Compound & Symmetry & Case & Method & Cell volume per atom [Å3/atom] & lab value \\
\hline
Cd₃SeC₃ & P6̄m2 & - & HISS & 16.4 & - \\
OsRuSb₄ & P2/m & - & r2SCAN meta-GGA & 21.6 & - \\
wurtzite ZnSe & P63mc & - & PBEsol+D3(BJ) & 21.7 & volume = 22.39 Å³/atom (diffraction) \\
Cd5SeTe4 & I-4m2 & - & r2SCAN meta-GGA & 33.9 & - \\
CaMgO₂ & P3₁21 & - & DFT (PBEsol) & 13.8 & - \\
Ti₅Mo₃ & Cmmm & - & HSE06 hybrid DFT & 16.1 & - \\
La₃LuNa₄O₄ & I4mm & - & DFT (PBEsol) & 27.0 & - \\
SrRu2GaAs & I4mm & - & r2SCAN meta-GGA & 19.4 & - \\
ZrTiAl₂ & P4/mmm & - & rMS-RPBEl & 17.9 & - \\
Ba4SbP & Cmcm & - & r2SCAN+SOC & 39.8 & - \\
TaCu₂Ga₃ & P4/mmm & - & DFT (PBEsol) & 14.2 & - \\
rock-salt SrO & - & - & DFT-LDA & 16.3 & volume = 17.19 Å³/atom (298 K, diffraction) \\
Sr2Ru4Si2AsP & Amm2 & -1% uniaxial strain along [010] & r2SCAN+D3(BJ) & 17.8 & - \\
Sn₅Ge₄Si & Imm2 & pressurized to 2 GPa & DFT (PBEsol) & 27.2 & - \\
SnSi₅ & P3m1 & +3% equibiaxial strain in (0001) & MACE-MPA-0 (machine-learned potential) & 23.8 & - \\
RhAl₃S₆ & R3̄ & - & PET-OMat-S (machine-learned potential) & 17.8 & - \\